Computed values

Formula; Space group; System; Method; Remark; net spin moment [Bohr magnetons per atom]; observed
IrFe₇; I4/mmm; -; PBEsol; -; 2.17; -
Pt₆CrV; P4/mmm; +1.5% biaxial (001) strain at constant perpendicular cell length; r²SCAN; -; 0.53; -
Ni₃Pt₅Co₂; C2/m; +1.6% equibiaxial strain in (001); PBEsol; -; 0.78; -
Ni₂PtMn; P4/mmm; at 2.5 GPa; BEEF-vdW; -; 1.26; -
MnCrAs₂; Pmn2₁; -; r²SCAN; -; 1.04; -
Pt₅Fe; C2/m; +2% equibiaxial strain in (100); PBEsol; -; 0.75; -
Pt₃Co; Pm3̄m; -1.5% uniaxial deformation along [110]; r²SCAN; -; 0.77; unstrained Co0.25Pt0.75 (Pm-3m): saturation moment per atom = 0.61 μB
molysite (FeCl₃); -; -; r²SCAN; not the ground state; 1.25; -
Ba2UMnO6; Fm-3m; -; HSE06; -; 0.50; -
PtCo₈; I4/mmm; +1% uniaxial deformation along [110]; r²SCAN; -; 1.67; -
U₃O₈; Cmmm; +2.25% equibiaxial strain in (010); r²SCAN; -; 0.18; -
GaPtV; Cmcm; -1.5% uniaxial deformation along [010]; PBEsol; -; 0.00; -